Cd4AlPS4 (I-4) was studied in DFT-r2SCAN, where its magnetization M equals 0.00 μB/atom.
Within r²SCAN+rVV10, Zr2N2ICl (P2/m) is found to have an electron effective mass m* of 0.81 m₀.
Within DFT-r2SCAN, ZnAu2O4 (C2/c) (species: O2) is found to have an O2 release energy of 0.48 eV per molecule and a first-stage gravimetric O2 release capacity of 9.2 %.
Within r²SCAN+rVV10, sodium trifluoroberyllate (R-3c) is found to have a mass per unit volume of 2.49 g/cm³ and an atomization energy per atom of 4.81 eV/atom.
Experiment gives AgInS2 (R-3m) a volume of 19.76 Å³/atom (diffraction). AIS (R-3m) was studied in DFT-HSE06, where its average volume per atom equals 20.1 Å3/atom.
Within r²SCAN, from the optical spectrum, the praseodymium palladium silicide PrPdSi3 (I4mm) is found to have an ωp,intra of 4.99 eV.
Within DFT-r2SCAN, silver tetrachloropalladate(II) (P4/mmm) is found to have a mass per unit volume of 4.87 g/cm³, a ΔE vs. competing phases of 59 meV/atom and an atomization energy per atom of 2.74 eV/atom.
Within DFT-HSE06, the magnesium beryllium arsenide MgBe2As2 (P-3m1) is found to have a magnetization M of 0.00 μB/atom.
Within DFT-PBEsol, Sc4Pt3 intermetallic (P4/mmm) is found to have an average volume per atom of 19.2 Å3/atom.
Within r²SCAN+rVV10, the barium molybdenum arsenide Ba2Mo3As3 (P-6m2) is found to have a formation energy from the elements of -0.80 eV/atom.
Ga2Se2S (Imm2) was studied in r²SCAN+rVV10 with independent particles and r²SCAN+rVV10's gap, where its IPA optical dielectric constant equals 6.98 and its variation of the optical absorption onset with polarisation equals 0.49 eV.
the cerium samarium oxide Ce5Sm2O13 (R3m) was studied in DFT-r2SCAN, where its average volume per atom equals 14.2 Å3/atom.
Experiment gives RbN3 (I4/mcm) a formation enthalpy of -0.4184 kJ/mol, or -0.001084 eV/atom (298 K, tabulated standard enthalpy of formation). Within r²SCAN+rVV10, rubidium azide (P4/mmm) is found to have a formation energy from the elements of -0.21 eV/atom.
NaCaN (P4/nmm) was studied in DFT-r2SCAN, where its magnetization M equals 0.00 μB/atom.
Within DFT-r2SCAN, GaF2 (Cmc21) is found to have a calculated bandgap energy of 3.30 eV.
Within r²SCAN+rVV10, H3PO2 (Cmc2_1) is found to have an average volume per atom of 11.5 Å3/atom.
Within HSE06 with spin-orbit coupling, SnPo (Pnma) is found to have a HSE06 band gap including spin–orbit coupling of 0.00 eV, an E_inv (HSE06, negative for inverted bands) of 0.22 eV and a topological energy gap from the HSE06 hybrid functional of 0.00 eV.
lead indium tantalate (R3) (temperature: 300, bands: hse06, carriers: holes, doping: 19) was studied in phonons at Γ and the response to a field (r²SCAN), where its εs (AMSET input) equals 70.0 and its effective PO phonon energy ħω_PO equals 48 meV.
LuHCl (R-3m) was studied in r²SCAN+rVV10, where its average volume per atom equals 16.8 Å3/atom.
Within r²SCAN+rVV10, GaAlCl4 (I41/a) is found to have a mass per unit volume of 2.55 g/cm³, a ΔE vs. competing phases of 45 meV/atom and an atomization energy per atom of 3.51 eV/atom.
Within DFT-r2SCAN, Hf4Cs8AsF21 (P321) is found to have a magnetization M of 0.00 μB/atom.
Mg2AlSbTe2 (Imm2) (wavelength: 2090) was studied in crystal optics for second-harmonic generation (r²SCAN+rVV10's bands, shifted to HSE06's gap), where its birefringence at a wavelength of 2090 nm equals 0.065 and its minimum phase-matchable second-harmonic wavelength λSH equals 883 nm.
SrGeP2S6 (P2_1) was studied in r²SCAN, of the electrons alone, at long wavelengths, where its double refraction equals 0.251 and its optical refractive index equals 2.385.
NaAs3F10 (P6_3) was studied in r²SCAN, of the electrons alone, at long wavelengths, where its optical refractive index equals 1.496 and its double refraction equals 0.092.